First-principles data

Cr₃Cu₄Pd₅ (Pmmn, No. 59) was studied in DFT-PBE, where its highest spin magnetic moment among all atomic sites equals 3.270 Bohr magnetons.

Within RPBE, a sheet of CrI₃ is found to have a highest spin magnetic moment among all atomic sites of 3.373 Bohr magnetons.

Within DFT-PBE, CoScSi (Pnma, No. 62) is found to have a highest spin magnetic moment among all atomic sites of 0.000 Bohr magnetons.

CrO₄V (Cmcm, No. 63) (at the lattice parameters of CrPO₄) was studied in DFT-PBEsol, where its highest spin magnetic moment among all atomic sites equals 2.644 Bohr magnetons. Experimentally, unstrained CrO4V (Cmcm) has an ordered moment of 2.1 μB (for Cr, 4.2 K).

NiPS₃ (C2/m, No. 12) was studied in LDA+U, where its highest spin magnetic moment among all atomic sites equals 1.375 Bohr magnetons. In the lab, it shows an ordered moment of 1.05 μB (monoclinic layered honeycomb, for Ni, quoted from earlier experiment).

α-MnS (Fm-3m) (on the lattice of MnSe) was studied in hybrid DFT (HSE06), where its highest spin magnetic moment among all atomic sites equals 4.470 Bohr magnetons. As measured, unstrained MnS (α, Fm-3m) has an ordered moment of 5 μB (for Mn, low temperature, neutron diffraction).

CuF₂ (Pbca, No. 61) (-1% [100] uniaxial strain) was studied in LDA+U, where its highest spin magnetic moment among all atomic sites equals 0.774 Bohr magnetons, its E(ε) − E(0) equals 0.289 meV atom⁻¹ and its axial stress under uniaxial loading (tensile positive) equals -0.899 GPa. Experiment gives CuF2 (P21/c) an ordered moment of 0.75 μB (for Cu, at 1.9 K, by neutron diffraction, on a powder).

Within PBE+U, Ba3Co2Si4O14 (C2) is found to have a highest spin magnetic moment among all atomic sites of 3.040 Bohr magnetons.

CoTiVO4 (Imma) was studied in DFT (r2SCAN), where its highest spin magnetic moment among all atomic sites equals 2.530 Bohr magnetons.

Within DFT-PBEsol, BaMnO3 (R3m) (+1.5% biaxial strain in the (0001) plane) is found to have a highest spin magnetic moment among all atomic sites of 2.532 Bohr magnetons, an E(ε) − E(0) of 4.230 meV atom⁻¹ and an average in-plane stress (σ_xx + σ_yy)/2 (tensile > 0) of 3.868 GPa. In the lab, unstrained BaMnO3 (hexagonal, P63/mmc) shows an ordered moment of 3 μB (for Mn, 1.8 K).

alpha-MnO₄S (+2.4% [010] uniaxial strain) was studied in DFT-PBE, where its highest spin magnetic moment among all atomic sites equals 4.546 Bohr magnetons, its E(ε) − E(0) equals 1.470 meV atom⁻¹ and its axial stress under uniaxial loading (tensile positive) equals 1.902 GPa. As measured, unstrained MnO4S (orthorhombic, Cmcm) has an ordered moment of 4.8 μB (for Mn, 4.2 K).

Within hybrid DFT (HSE06), a sheet of Se₂V (biaxially strained in plane by +0.8%) (remark: not the ground state; doubtful) is found to have a highest spin magnetic moment among all atomic sites of 1.244 Bohr magnetons.

O₄TaV (Pnc2, No. 30) was studied in DFT-PBEsol (remark: doubtful), where its highest spin magnetic moment among all atomic sites equals 1.432 Bohr magnetons.

TiVO4 (I-4m2) (+3.6% biaxial strain in the (001) plane) was studied in hybrid DFT (HSE06), where its highest spin magnetic moment among all atomic sites equals 0.801 Bohr magnetons.

Hf2Ti2VN5 (Imm2) was studied in revTPSS (remark: doubtful), where its highest spin magnetic moment among all atomic sites equals 1.146 Bohr magnetons.

Within hybrid DFT (HSE06), rock-salt GdN is found to have a highest spin magnetic moment among all atomic sites of 6.879 Bohr magnetons. Experimentally, GdN (Fm-3m) has an ordered moment of 7 μB (film, 79.4 nm, for Gd, SQUID saturation magnetisation).

Within DFT (LDA), H₂MnO₂ (C2/m, No. 12) is found to have a highest spin magnetic moment among all atomic sites of 4.792 Bohr magnetons. Experiment gives H2MnO2 (P-3m1) an ordered moment of 4.95 μB (for Mn, at a low temperature).

CoF₁₁NaZr₂ (C2/m, No. 12) (under uniaxial strain of +2% in the [010] direction, other dimensions fixed) was studied in DFT-PBEsol, where its highest spin magnetic moment among all atomic sites equals 2.563 Bohr magnetons and its axial stress under uniaxial loading (tensile positive) equals 2.609 GPa.

La2NiRuO6 (P21/c) was studied in PBE+U, where its highest spin magnetic moment among all atomic sites equals 1.750 Bohr magnetons.

Within WC, CuMnSb (I4̄m2, No. 119) is found to have a highest spin magnetic moment among all atomic sites of 3.875 Bohr magnetons. In the lab, CuMnSb (cubic half-Heusler, F-43m) shows an ordered moment of 3.9 μB (for Mn).

Within r²SCAN+rVV10, corundum V2O3 (R-3c) is found to have a highest spin magnetic moment among all atomic sites of 1.489 Bohr magnetons. In the lab, it shows an ordered moment of 1.2 μB (for V).

Within DFT-PBE, VCu4In (P63mc) is found to have a highest spin magnetic moment among all atomic sites of 2.270 Bohr magnetons.

Within PBE+U, Cu₉EuZn₂ (P6₃/mmc, No. 194) is found to have a highest spin magnetic moment among all atomic sites of 6.710 Bohr magnetons.

Within HSEsol, IKMgNiO₆ (P312, No. 149) (+2.4% isotropic strain within the (0001) plane) is found to have a highest spin magnetic moment among all atomic sites of 1.705 Bohr magnetons.